DFT results

Task: estimate the SCAN result for Rh2SnV [I4/mmm] ((001) in-plane biaxial strain of +0.5%).
Answer: net moment 0.45 μB/atom

Task: estimate the r²SCAN+rVV10 result for H2NiO2 [P-3m1] ((0001) in-plane biaxial strain of +1.5%).
Answer: volume 7.6 Å³/atom
As measured, unstrained H2NiO2 (P-3m1) has a volume of 7.80 Å³/atom (293 K, diffraction).

Task: estimate the r²SCAN+rVV10 result for LaNaO8W2 [I-4] (under uniaxial strain of +3% in the [001] direction, other dimensions fixed).
Answer: calculated smallest direct gap 4.519 eV
When unstrained LaNaO8W2 (I41/a) is measured, the optical gap is 4.07 eV (powder, UV absorption spectroscopy).

Task: estimate the DFT (PBE) result for an isolated sheet of Se8Ta3V.
Answer: work function 4.77 eV

Task: estimate the DFT (PBEsol) result for an isolated sheet of PtS2.
Answer: ionization energy 6.35 eV

Task: estimate the r²SCAN+rVV10 result for ordered CdSe0.4Te0.6 [I-4m2].
Answer: volume 32.2 Å³/atom

Q: What does PET-MAD-S 1.6 (machine-learned potential) give for MoNTi [I-4m2] (+1% [001] uniaxial strain)?
A: The volume is 12.0 Å³/atom.

Task: estimate the GFN1-xTB (tight binding) result for ordered PbSe0.875Te0.125 [C2/m] ((100) in-plane biaxial strain of +2%).
Answer: energy relative to the unstrained cell 5.173 meV/atom and mean in-plane stress, positive in tension 1.623 GPa

Q: What does DFT (PBEsol) give for AlRh4SbZr2 [R-3m] ((0001) in-plane biaxial strain of -2%)?
A: The density of states within about 0.2 eV of the Fermi level is 0.358 states/eV per atom, the energy relative to the unstrained cell is 11.29 meV/atom and the mean in-plane stress, positive in tension is -5.694 GPa.

Q: What does PET-MAD-S 1.6 (machine-learned potential) give for Ge2Ru [Cmce] ((001) in-plane biaxial strain of -1%)?
A: The energy relative to the unstrained cell is 1.623 meV/atom and the mean in-plane stress, positive in tension is -1.629 GPa.

Task: estimate the DFT (PBEsol) result for Pb2HfTiO6 [P4/mmm].
Answer: calculated smallest direct gap 1.627 eV

Task: estimate the PBE+U result for Cu2GaO4Sc [P-3m1].
Answer: hole mass (harmonic mean over directions) 2.324 m_e

Task: estimate the SevenNet-0 (machine-learned potential) result for ordered Ge0.25Si0.75 [P3m1] ((10-10) in-plane biaxial strain of +1%).
Answer: volume 21.5 Å³/atom

Task: estimate the DFT (PBEsol) result for HgNi2Sb4Zn [P-3m1].
Answer: volume 20.5 Å³/atom

Task: estimate the r2SCAN meta-GGA result for Ag2InSn [Cmmm] ((010) in-plane biaxial strain of +1%).
Answer: lattice constant a 6.242 Å, lattice constant b 8.586 Å, lattice constant c 3.186 Å, density 8.737 g/cm³, mean distance to the nearest neighbour 3.095 Å and shortest distance from Sn to its first shell of neighbours 3.095 Å

Task: estimate the PET-OMat-S (machine-learned potential) result for CdSeTeZn [P3m1] ((0001) in-plane biaxial strain of +1%).
Answer: lowest optical phonon at the zone centre (negative if imaginary) 35.86 cm⁻¹

Q: What does DFT (PBE) give for TiO2 [P42/nmc] (on the lattice of HfO2) (remark: without LO-TO splitting)?
A: The top optical phonon is 563 cm-1.
In experiments on unstrained TiO2 (rutile, P42/mnm), the highest zone-centre phonon is 826 cm⁻¹ (single crystal, B2g mode).

Task: estimate the r2SCAN meta-GGA result for Al2Cu9Ru [P-3m1] (at 10 GPa).
Answer: density of states within about 0.4 eV of the Fermi level 0.434 states/eV per atom

Q: What does r2SCAN meta-GGA give for PtS7Sn3Zr [I4mm]?
A: The density of states within about 0.4 eV of the Fermi level is 0.195 states/eV per atom.

Task: estimate the SCAN result for N2WZr [P-6] (under biaxial strain of -3% in the (0001) plane, other dimensions fixed).
Answer: density of states within about 0.4 eV of the Fermi level 0.142 states/eV per atom

Q: What does DFT (PBEsol) give for Ir3Co7 [P3m1] (remark: doubtful: the run may have ended in a false, metastable or unconverged electronic or spin state)?
A: The net moment is 1.00 μB/atom.

Task: estimate the DFT (PBE) result for KLaCr2O6 [P4/mmm] (at 4 GPa).
Answer: net moment 0.40 μB/atom

Task: estimate the DFT (PBEsol) result for N8VZr7 [P-3m1] (in the VMo7N8 lattice).
Answer: density of states within about 0.4 eV of the Fermi level 0.435 states/eV per atom, spin polarisation near the Fermi level 1.18 % and largest spin moment on one atom 0.530 μB

Q: What does MACE-MPA-0 (machine-learned potential) give for Se8Ta3 [R-3]?
A: The elastic constant C44 is 33.21 GPa, the Poisson's ratio (Hill average) is 0.221, the longitudinal speed of sound in a polycrystal is 3.008 km/s, the transverse speed of sound in a polycrystal is 1.801 km/s and the elastic Debye temperature is 203.3 K.